Calculated properties

formula	symmetry	system	functional	atomic volume [Å³ per atom]	experimental value
BN	F-43m	-1.6% biaxial strain in the (001) plane	PBE	5.8	unstrained BN (F-43m): volume = 5.91 Å³/atom (diffraction)
tetragonal FeCu3	#123	biaxial ε∥ = +1.2%, (001) plane	EAM (force field)	12.0	-
AlSbO4	P-421m	-	PBEsol	10.4	-
BaCaZr2O6	Amm2	-	PBE	14.8	-
rhombohedral ZrSn3S8	#166	-	LDA	22.2	-
tetragonal Nb2Se5	#139	-	PBE	40.3	-
tetragonal ZrTa7C8	#139	biaxial ε∥ = -1.2%, (001) plane	MACE-MPA-0 (machine-learned potential)	11.2	-
tetragonal HfZr2NbO8	#115	-	PBEsol	10.8	-
trigonal Sn2CdS3	#164	-	PBEsol	22.4	-
hexagonal Ge3Si	#187	+2% strain applied along the [0001] axis	PBE	23.4	-
Ni3Ag3In2	Pm	-	PBEsol	15.0	-
HfTa2C3	I4/mmm	-0.8% uniaxial strain along [100]	MACE-MPA-0 (machine-learned potential)	11.5	-
rhombohedral Li2TaNbO6	#146	-	PBEsol	10.5	-
hexagonal TiAs	#194	-	LDA	16.4	-
tetragonal Li4SrSe2I2	#123	-	PBEsol	27.4	-
monoclinic GeSiO4	#5	-	r²SCAN	16.6	-